According to rVV10+U, Y₂ZnSi (#123) (at the lattice parameters of La₂ZnSi) has a computed VBM–CBM gap of 0.00 eV.
According to DFT (PBEsol), Li₃Y₃Pd₂PtSi₃ (#44) (remark: doubtful) has an electron effective mass of 0.76 m₀.
At the r2SCAN+rVV10 level, Y2Ni3ZnGe4 (P-4m2) (at 16 GPa) shows an average volume per atom of 14.5 Å^3/atom.
According to DFT (r2SCAN), ZrAuSn (#194) has a total energy with respect to the Pnma structure of 24.73 meV/atom.
According to rev-vdW-DF2, VOBr₂ (vanadium oxydibromide) (#71) (opposite spins on successive (001) layers) has a density of states within about 0.4 eV of the Fermi energy of 0.362 states/eV per atom, a maximum spin magnetic moment on a single atom of 1.065 μB and an energy relative to the solution obtained from ferromagnetic initial spins of 2.28 meV per V atom.
At the hybrid DFT (HSE06) level, BaSeI (#71) shows an average volume per atom of 41.7 Å^3/atom.
At the DFT (PBEsol) level, Cu₇Fe (#139) shows a density of states within about 0.4 eV of the Fermi energy of 0.678 states/eV per atom and a maximum spin magnetic moment on a single atom of 2.573 μB.
At the DFT (r2SCAN) level, Ti₅Ta (#189) shows an average volume per atom of 17.5 Å^3/atom.
According to LAK, LaCuS₃ (#167) has a density of states within about 0.4 eV of the Fermi energy of 0.376 states/eV per atom.
According to DFT (r2SCAN), TaSiGe (#151) (ε_[0001] = -1.6%, uniaxial) has an a-axis lattice constant of 4.890 Å, a lattice constant c of 6.543 Å, a crystallographic density Dx of 10.36 g/cm³, an average distance from each atom to its closest neighbor of 2.583 Å, a minimum first-shell distance around Ge of 2.571 Å and a longest Ge–neighbour distance in the first coordination sphere of 2.891 Å.
At the DFT (LDA) level, MgCo2AsP (I4mm) shows a density of states within about 0.2 eV of the Fermi energy of 0.634 states/eV per atom.
According to WC, rhombohedral double perovskite Ba₂BiTaO₆ (pressurized to 12 GPa) has a computed VBM–CBM gap of 2.14 eV. In the lab, Ba2BiTaO6 (R-3) shows a band gap of 3.2 eV (film, 40 nm, optical absorption).